{"compound": "tetragonal Rh5CuGa4", "space_group": "P4/mmm", "method": "r2SCAN", "interband ε2 at 3 eV": 13, "interband ε2 at 5 eV": 4.9}
{"compound": "hexagonal K2Te2", "space_group": "P-62m", "method": "r²SCAN+rVV10 shifted to the HSE06 gap", "n⊥c (λ = 589 nm)": 1.93, "refractive index along the c axis at 589 nm": 3.13}
{"compound": "orthorhombic GeH3Cl", "space_group": "Cmc2_1", "method": "r²SCAN+rVV10", "E_form [eV/atom]": -0.2}
{"compound": "CrO3", "space_group": "Pnma", "method": "r²SCAN+rVV10", "VB1–VB2 splitting [eV]": 0.00}
{"compound": "monoclinic CsEuTaS4", "space_group": "P2_1/m", "method": "r²SCAN+rVV10", "magnitude of ms(Eu) with SOC [Bohr magnetons]": 6.76, "total spin magnetic moment with spin-orbit coupling [μB per formula unit]": 6.98}
{"compound": "K2LiU2S6", "space_group": "C2/m", "method": "r²SCAN+rVV10", "shortest U–S bond length [Å]": 2.65, "shortest Li–S bond length [Å]": 2.72, "shortest K–S bond length [Å]": 3.17}
{"compound": "CuGeO3", "space_group": "R-3", "method": "r2SCAN", "net magnetic moment μ [μ_B/atom]": 0.0}
{"compound": "Ca7Tl3N2", "space_group": "Cmmm", "method": "r2SCAN", "perceptual lightness L*": 69, "CIELAB red-green coordinate a*": -2, "CIELAB b* (+ yellow, − blue)": 1, "CIELAB chroma": 2}
{"compound": "Cs2TiW3O12", "space_group": "R-3m", "expt.": "CsTi0.5W1.5O6 (alloy, Fd-3m): band gap 3.5 eV (diffuse reflectance)", "method": "HSE06", "calculated lowest direct bandgap [eV]": 3.96, "bandgap calculated with spin–orbit coupling (SOC) [eV]": 3.68, "calculated smallest same-k valence-to-conduction gap with SOC [eV]": 3.77}
{"compound": "DyPdAl", "space_group": "Pnma", "method": "r2SCAN", "g(EF) [per eV per atom]": 0.42}
{"compound": "orthorhombic V3W3Al2", "space_group": "Pmm2", "method": "r2SCAN", "V–V nearest-neighbor distance [Å]": 2.33, "shortest V–W bond length [Å]": 2.41, "W–W nearest-neighbor distance [Å]": 2.49, "shortest V–Al bond length [Å]": 2.68, "shortest W–Al bond length [Å]": 2.71}
{"compound": "triclinic ZnC8O4F4·4H2O", "space_group": "P-1", "method": "r²SCAN+rVV10 shifted to the HSE06 gap", "zero-frequency electronic refractive index": 1.68, "high-frequency dielectric constant ε∞": 2.81, "refractive index at a wavelength of 589 nm": 1.71, "double refraction at long wavelengths": 0.282, "birefringence Δn at 589 nm": 0.318, "Abbe coefficient": 26}